HSE06 predicts that delafossite AgLuO₂ has a calculated least direct gap of 4.37 eV, a calculated band gap with spin-orbit coupling of 3.48 eV, a density of 8.26 g/cm³ and an energy above competing phases of -14 meV/atom.
r2SCAN predicts that the (010) facet of Y₃Ge₇ in Cmmm has a surface energy of 0.80 J/m².
r2SCAN gives Fe₅B₂ in C2/c a density of 7.31 g/cm³, an energy above competing phases of 63 meV/atom, a cohesive energy of 5.25 eV/atom and a states at Fermi level of 0.46 per eV per atom.
r2SCAN gives the (111) facet of Fe₄NbSc in F-43m an adsorption energy of O by r2SCAN of -2.56 eV, an adsorption energy of C by r2SCAN of 0.91 eV and an adsorption energy of C less that of O by r2SCAN of 3.472 eV.
the study of a defect (r²SCAN, against HSE06's band edges) gives Mgᵢ in CaSr₃O₄ in Pm-3m a defect's formation energy in mid-gap, under the growth that favours it of 0.89 eV and an interstitial's formation energy in mid-gap, from its element of 0.78 eV.
r2SCAN predicts that AlCuPd₂ in Fm-3m has a net moment of 0.00 μB per atom.
r2SCAN predicts that the (111) facet of Fe₂₁Mn₂B₆ in Fm-3m has an adsorption energy of whole H2 in r2SCAN of -0.34 eV.
HSE06 predicts that Ti₃La₄O₁₂ in R-3 has a calculated least direct gap of 4.57 eV. Experimentally, it has a band gap of 3.9 eV (powder, diffuse reflectance).
r2SCAN gives the (110) facet of SnGe₂O₆ in C2/c a surface energy of 0.93 J/m².
the study of a defect (r²SCAN+rVV10, against HSE06's band edges) gives interstitial Ni in Ag2MgGeSe4 in I-4 a defect's formation energy in mid-gap, under the growth that favours it of 1.61 eV and an interstitial's formation energy in mid-gap, from its element of 1.15 eV.
r2SCAN predicts that Al₂CaSb₂O₇ in R32 has a shear modulus of 29 GPa and a Young's modulus of 77 GPa.
HSEsol predicts that LiAg7Mg16Ga8Te32 in I-42m has an energy of formation of -0.70 eV per atom.
r2SCAN gives the (101) surface of SrCd3O4 in C2/m a surface energy of 0.71 J/m².
HSE06 predicts that spinel Ga₂ZnO₄ in Fd-3m has a calculated least direct gap of 4.61 eV and a calculated band gap with spin-orbit coupling of 4.40 eV.
r2SCAN predicts that Ag2InGaO4 in P2/m has a bulk modulus of 141 GPa.
r2SCAN predicts that a neutral N vacancy in Sc3TaN4 in Pm-3m (N-rich) has a defect formation energy of 3.93 eV.
r²SCAN+rVV10 predicts that InSbSe in Pnma has a volume of 31.4 Å³ per atom.
r2SCAN gives TlCu₂Gd₂ in P4/mbm a calculated band gap of 0.00 eV.
r2SCAN predicts that the (111) facet of Ir₃Ru in I4/mmm has a work function of 5.02 eV.
r2SCAN predicts that the (100) facet of double perovskite TaCrCa₂O₆ has a surface energy of 1.59 J/m².
r2SCAN gives BeCu in Pm-3m a volume of 9.6 Å³ per atom. In the lab, BeCu (Pm-3m) shows a volume of 9.82 Å³/atom (diffraction).
r2SCAN predicts that the (10-17) facet of Sn₄GeTe₄Se in R3m has a surface energy of 0.23 J/m².
r²SCAN+rVV10 gives Cd₂TeSe in P-4m2 a shear modulus of 14 GPa and a Young's modulus of 38 GPa.
PBEsol predicts that the (120) facet of beta-Ta₃Ge has a surface energy of 2.54 J/m².
HSE06 predicts that BiTaO4 in Pnna has a calculated least direct gap of 4.47 eV. Experiment gives BiTaO4 (P-1) a band gap of 3.06 eV (powder, UV-vis diffuse reflectance).
the study of doping limits (r²SCAN, against HSE06's band edges) predicts that CdGa4As4S in I-4 has a p-type doping limit above the valence-band top of 0.56 eV and a n-type doping limit below the conduction-band bottom of 0.47 eV.
r2SCAN gives Nᵢ in Ni₆NbZr in P4/mmm a change of the cell's net moment with one N atom added of -7.13 μB.
r²SCAN+rVV10 predicts that NbIn₂₀Au₃Se₃₂ in Cm has a density of 5.75 g/cm³, an energy above competing phases of 84 meV/atom, a cohesive energy of 3.39 eV/atom and a states at Fermi level of 0.09 per eV per atom.
r²SCAN+rVV10 predicts that SrZnO2 in Pnma has a volume of 13.6 Å³ per atom. In experiments on it, the volume is 13.90 Å³/atom (diffraction).
r2SCAN predicts that Al₅Bi₃O₁₂ in Ia-3d has a Fröhlich coupling α of the electrons of 4.74, a binding of the electrons' large polaron of 287.3 meV, a mass of the electrons' large polaron of 7.856 mₑ, a Fröhlich coupling α of the holes of 3.63, a binding of the holes' large polaron of 216.0 meV and a mass of the holes' large polaron of 3.036 mₑ.
r2SCAN predicts that Vac(O)⁰ in YGd₃O₆ in Ia-3 has a change of the net moment by a vacancy of 0.00 μB.
r2SCAN predicts that TiNbAs in Pnma has a volume of 16.7 Å³ per atom.